Computed values

Calculations on PtNiAl3 (P3m1) (at 12 GPa) with r²SCAN yield an atomic volume of 13.8 Å³/atom.
With PET-OMAD-S (machine-learned potential), we obtain for Sc3Zn2CdGa3O12 (Cm) (-2% uniaxial strain along [010]) an E_strain of 2.404 meV/atom and a uniaxial stress (+ tensile, − compressive) of -3.353 GPa.
Calculations on CuSn2ZnO4 (P4mm) (under 0.5 GPa pressure) with r2SCAN+D3(BJ) yield an atomic volume of 14.0 Å³/atom.
Calculations on Sn2GeSe3 (P-3m1) (-3% (10-10) biaxial strain) with PBE yield an atomic volume of 25.3 Å³/atom.
Calculations on Ba4Zr3VO12 (P4/mmm) with PBE+U yield a net spin moment of 0.05 μB/atom.
Calculations on Ba3Si6N4O9 (P3) (-1.5% (0001) biaxial strain) with PBEsol yield an electron band mass of 0.44 m_e.
Experimentally, MgTe (P63mc) has a band gap of 3.49 eV (β, wurtzite, direct). Calculations on wurtzite MgTe (wurtzite-type initial configuration) with WC yield a computed lowest direct bandgap of 2.250 eV.
Calculations on Ni2Al3 (P-3m1) (in the Pt2Al3 lattice) with WC yield a near-Fermi-level density of states (DOS, window half-width ≈ 0.2 eV) of 0.302 states/eV per atom.
Calculations on Ti2SiGe (Pmmm) with PBE yield a near-Fermi-level density of states (DOS, window half-width ≈ 0.2 eV) of 0.576 states/eV per atom.
With PBE, we obtain for V3Os3GeSi2 (Ima2) a unit-cell edge length a of 7.168 Å, a unit-cell parameter b of 11.10 Å and a c of 6.390 Å.
Experimentally, LaIrGe (I41md) has a band gap of 0 eV (tI12 (LaPtSi), a metal, no gap). Calculations on LaIrGe (I41md) with PBE yield a computed Eg of 0.00 eV.
When Li2Pt (P6/mmm) is measured, the volume is 13.46 Å³/atom (diffraction). Calculations on Li2Pt (P6/mmm) with PET-MAD-S 1.6 (machine-learned potential) yield an atomic volume of 13.3 Å³/atom.
With PBEsol, we obtain for La3Al3N2O6 (Cm) (-2.4% strain applied along the [001] axis) an atomic volume of 14.8 Å³/atom.
With LDA, we obtain for Al2InGaO6 (P-3m1) (uniaxial ε_[0001] = +2.25%, ε⊥ = 0) an electron band mass of 0.29 m_e.
With r²SCAN, we obtain for SrCaTa2O6 (Imm2) a near-Fermi-level density of states (DOS, window half-width ≈ 0.2 eV) of 0.272 states/eV per atom.
Experiment gives Ga2O3 (C2/m) at ambient pressure a volume of 10.44 Å³/atom (273 K, diffraction). With PBE, we obtain for delta-Ga2O3 (under 10 GPa pressure) an atomic volume of 9.9 Å³/atom.
Calculations on fcc Ir (Fm-3m) with r²SCAN yield a near-Fermi-level density of states (DOS, window half-width ≈ 0.2 eV) of 0.869 states/eV per atom and a ⟨vF⟩ of 8.244 10⁵ m/s.
Calculations on TaWMoN3 (R3) (+3% (0001) biaxial strain) with r²SCAN yield an atomic volume of 10.8 Å³/atom.
Calculations on monoclinic LiBO2 with revTPSS yield a directional harmonic mean hole mass ⟨1/mh*⟩⁻¹ of 2.038 m_e.
With LDA, we obtain for a sheet of GeBiInS4 (remark: doubtful) an electron affinity χ of 5.72 eV.
Calculations on Pb2ZrTiO6 (P4/mmm) with WC (remark: doubtful: it includes the strain energy of another functional's geometry) yield an E_form of -2.41 eV per atom.
Calculations on rutile-type PdF2 (P42/mnm) with LDA yield a wavenumber of the lowest-lying optical phonon at the Brillouin zone centre (negative if imaginary) of 48.59 cm-1.
Calculations on Ga5AlP6 (Cm) ([001], [010] shear strain component = +2.25%) with PBE (remark: doubtful: the result may have an error that comes from the set-up or the analysis) yield a directional harmonic mean hole mass ⟨1/mh*⟩⁻¹ of 0.235 m_e.
Calculations on a sheet of SnPtSe4 with PBE (remark: without LO-TO splitting) yield a highest phonon wavenumber at q = 0 (without LO–TO splitting) of 228 cm-1.